DFT results

r2SCAN+rVV10 gives K5 O10 P3 in C2/c, monoclinic a shear modulus G of 14 GPa and a Young modulus of 37 GPa. r2SCAN predicts that Au3 Ge2 Rb1 in Pmmn, orthorhombic has a bulk modulus B of 62 GPa. r2SCAN+rVV10 predicts that PbSn2As2 in R-3m has a bulk modulus B of 53 GPa. r2SCAN+rVV10 gives Sb1 Se1 Y2 in Pmmn, orthorhombic a formation enthalpy of -1.73 eV per atom. r2SCANh predicts that Li2MnN2 in P-3m1 has a mean atomic volume of 8.2 Å³ per atom. r2SCAN+rVV10 gives BaPd3Cu2 in P6/mmm a magnetization M of 0.00 μB per atom. r2SCANh gives Ca1 O6 Te1 Ti1 in P312, trigonal a computed smallest valence-to-conduction band separation at the same k-point of 4.39 eV, a computed electronic band gap E_g with SOC included of 4.07 eV, a mass density of 4.52 g/cc and an energy relative to competing phases of -27 meV atom⁻¹. r2SCANh predicts that Cr2 O4 Si1 in Fddd, orthorhombic has a mean atomic volume of 10.9 Å³ per atom. In experiments on it, the volume is 10.89 Å³/atom (diffraction). PBEsol predicts that PbZr2O2 in I4/mmm has a formation enthalpy of -2.15 eV per atom. r2SCAN gives Fe5 Si3 Zr1 in Pnma, orthorhombic a bulk modulus B of 153 GPa. r2SCAN+rVV10 predicts that the (100) Pb1 Sn3 surface in P-4m2, tetragonal (remark: perhaps lowered by a distortion) has a specific surface energy of 0.70 J m-2. r2SCAN+rVV10 gives Cd1 P1 Pb1 Sb1 in Cc, monoclinic a ΔE for the lowest-energy site swap of two unlike atoms of 0.45 eV. r2SCAN predicts that Ag2InGaS4 in I-4 has a r2SCAN electronic dielectric constant of 6.40. r2SCAN predicts that Al1 Fe4 Si3 in P4/mmm, tetragonal has a mean energy for a set of vacant lattice sites of 2.04 eV. r2SCAN+D4 gives F32 H16 N16 O48 Xe15 Zr1 in Cm, monoclinic (remark: the magnetic order is undecided) a magnetization M of 0.03 μB per atom. DD-r2SCANH with spin-orbit coupling gives zeta-Nb2O5 a computed VBM–CBM gap of 4.59 eV. When Nb2O5 (phase not stated) is measured, the band gap is 3.4 eV (approximate). r2SCAN predicts that Mg6NiO8 in Cmmm has a mean atomic volume of 9.6 Å³ per atom. the study of adsorption in BEEF-vdW (on RPBE's structures) gives the (301) surface of Pd6CuSn2 in P42/mnm (slab: large) a Bayesian error estimate σ for the adsorption energy of oxygen (BEEF-vdW) of 0.19 eV. G0W0 with spin-orbit coupling gives ordered Mg0.25Zn0.75O in Pmn21, orthorhombic a computed VBM–CBM gap of 3.81 eV. In experiments on Mg0.25Zn0.75O (alloy, wurtzite, P63mc), the band gap is 3.8 eV (film, 300 K, optical absorption). r2SCAN gives Cu1 Ge1 In1 Se4 in I-4, tetragonal a r2SCAN electronic dielectric constant of 8.48. r2SCAN gives As1 Ni1 Pd1 in P-62m, hexagonal a formation enthalpy of -0.31 eV per atom. r2SCAN gives a neutral vacancy on the O sublattice (V_O) in B6 Ba3 Ge2 O16 in P-1, triclinic a M_tot(with vacancy) − M_tot(pristine) of 0.00 μ_B. r2SCAN+rVV10 predicts that zinc-blende GaSb in F-43m (elements: metals) has a ΔE for the lowest-energy site swap of two unlike atoms of 1.40 eV. HSE06 predicts that Mg4SiS6 in Cc has a mean atomic volume of 21.6 Å³ per atom.